MgIn (R-3m) by DFT (LDA) → mean atomic volume 22.7 Å³/atom; vs experiment: MgIn (P4/mmm): volume = 23.03 Å³/atom (diffraction)
BaHfAl4 (F-43m), +2% equibiaxial strain in (111), other strain components zero by DFT (PBE) → mean NN distance 2.992 Å, shortest Al–neighbor distance in the first coordination shell 2.828 Å, d_max from Al to its first coordination shell 2.907 Å